Cu-Ni-Au-Zn compound CuNiAuZn (F-43m)
functional: PBEsol
formation energy from the elements: -0.07 eV atom⁻¹

tantalum vanadium oxide (TaVO$_5$) (I4mm)
functional: PBE
theoretical band gap: 0.22 eV

hafnium titanium nitride (HfTiN$_2$) (C2), +1.2% biaxial strain in the (001) plane
functional: PET-MAD-S 1.6 (machine-learned potential)
strain energy E$_s$: 3.681 meV per atom
mean in-plane stress σ$_∥$ (positive = tensile): 4.588 GPa

Hg$_6$PAs (P-6m2)
functional: PBE
volume: 25.3 Å³ per atom

cubic Ag2O (Pn-3m), +2.4% shear strain between [001] and [110]
functional: r2SCAN
softest optical mode frequency at q = 0 (negative if unstable): 44.48 cm^-1

Ta-Cu compound TaCu (R-3m)
functional: PBE
crystallographic density D$_x$: 12.91 g/cm³
⟨d$_{NN}$⟩: 2.801 Å
a-axis length: 2.801 Å
unit-cell parameter c: 13.88 Å
mean distance between the tantalum site and the 12 closest atoms: 2.812 Å

CuInSn (Cm)
functional: PET-OMat-S (machine-learned potential)
remark: without LO-TO splitting
maximum zone-center phonon frequency (no LO-TO splitting): 152 cm^-1

magnesium zinc selenide (MgZn$_3$Se$_4$) (P3m1)
functional: PBE
volume: 24.4 Å³ per atom

K$_5$PS$_4$Cl$_2$ (Amm2)
functional: LAK
formation energy from the elements: -1.54 eV atom⁻¹

fluorite CdF2 (Fm-3m), -3% uniaxial strain along [110]
functional: PBEsol
volume: 13.0 Å³ per atom
expt.: unstrained CdF2 (Fm-3m): volume = 13.03 Å³/atom (diffraction)

Ge₄SSeTe₂ (Pm, No. 6)
functional: r²SCAN+rVV10
directional harmonic mean hole mass ⟨1/m$_h$*⟩⁻¹: 0.511 m0

TiVO4 (Pnc2)
functional: r2SCAN
a-axis length: 4.845 Å
lattice parameter b: 4.502 Å
unit-cell parameter c: 5.478 Å
crystallographic density D$_x$: 4.524 g/cm³
⟨d$_{NN}$⟩: 1.875 Å
minimum first-shell coordination distance d$_{min}$ of V: 1.879 Å

tantalum niobium oxide (TaNbO$_5$) (Pmn2$_1$)
functional: PBE
a-axis length: 3.858 Å
lattice parameter b: 3.950 Å
unit-cell parameter c: 13.06 Å
crystallographic density D$_x$: 5.902 g/cm³
⟨d$_{NN}$⟩: 1.885 Å
minimum first-shell coordination distance d$_{min}$ of O: 1.794 Å

Ti3C2Si (P63/mmc), -0.5% uniaxial strain along [1-100]
functional: r2SCAN
avg. transverse strain ε$_T$: 0.100 %

GaAl2P3 (Imm2)
functional: HSE06@PBE
theoretical lowest direct band-gap energy E$_{dir}$: 2.633 eV

NaCl-type ScP
functional: r²SCAN+SOC
remark: without LO-TO splitting
maximum zone-center phonon frequency (no LO-TO splitting): 301 cm^-1

PrCr9Ge4 (I4/mcm)
functional: PBE
a-axis length: 8.170 Å
unit-cell parameter c: 12.01 Å

K2MnF4 (I4/mmm), -1.5% uniaxial strain along [110]
functional: PBEsol
avg. transverse strain ε$_T$: 0.517 %

scandium gallium oxide (ScGa$_3$O$_6$) (P-3m1)
functional: PBE
volume: 11.0 Å³ per atom

TiPtSiGe (Pmc2$_1$), +3% biaxial strain in the (001) plane
functional: PET-OMAD-S (machine-learned potential)
remark: doubtful: it relaxed to a cell whose proportions differ from the given one's by over 8%
strain energy E$_s$: 14.16 meV per atom
mean in-plane stress σ$_∥$ (positive = tensile): 4.570 GPa

CuIn2SnO6 (P-6m2), at 20 GPa
functional: r2SCAN
remark: doubtful: the average over energy may be far from the value at the Fermi level itself, and can even change the other way
electronic density of states near the Fermi level (within about 0.2 eV): 0.117 states/eV per atom
spin polarisation near the Fermi level: -28.35 %

tin strontium tantalum oxide (SnSrTa$_2$O$_6$) (P4/mmm)
functional: r2SCAN
formation energy from the elements: -2.59 eV atom⁻¹

HfCrCN (P3m1), on the lattice of HfMoCN
functional: PBEsol
remark: doubtful
⟨d$_{NN}$⟩: 2.171 Å
mean distance between the chromium site and the 6 closest atoms: 2.126 Å

Ta-Ru-Ir-Co compound TaRuIrCo (Pmmm), -1.6% uniaxial strain along [100]
functional: PBEsol
electronic density of states near the Fermi level (within about 0.2 eV): 0.903 states/eV per atom
mean magnitude of the group velocity on the Fermi surface: 3.764 10⁵ m/s
strain energy E$_s$: 2.837 meV per atom
applied uniaxial stress (σ > 0 for tension): -3.960 GPa

InPN$_2$ (P3m1)
functional: PBEsol
volume: 14.3 Å³ per atom

H2GeMoO6 (R-3)
functional: r2SCAN
theoretical band gap: 1.80 eV

Sb$_4$Al$_2$N$_3$As$_3$ (P3m1)
functional: BLYP
electronic density of states near the Fermi level (within about 0.4 eV): 0.378 states/eV per atom

platinum palladium silicide (PtPdSi$_2$) (Pmn2$_1$), on the lattice of PtNiSi2
functional: PBEsol
⟨d$_{NN}$⟩: 2.385 Å
mean distance between the palladium site and the 10 closest atoms: 2.578 Å

Mg$_2$SnSiO$_6$ (R3), +0.75% biaxial strain in the (10-10) plane
functional: rigid-ion Morse (force field)
strain energy E$_s$: 1.013 meV per atom
mean in-plane stress σ$_∥$ (positive = tensile): 2.059 GPa

gallium aluminum antimonide (Ga$_2$AlSb$_3$) (Pm), +1% uniaxial strain along [001]
functional: PBEsol
volume: 29.0 Å³ per atom

osmium iridium sulfide (OsIrS$_4$) (P2/m)
functional: rVV10
electronic density of states near the Fermi level (within about 0.2 eV): 0.904 states/eV per atom

SiBr4 (P21/c), +0.5% biaxial strain in the (100) plane
functional: LDA
m$_e$*: 0.78 m0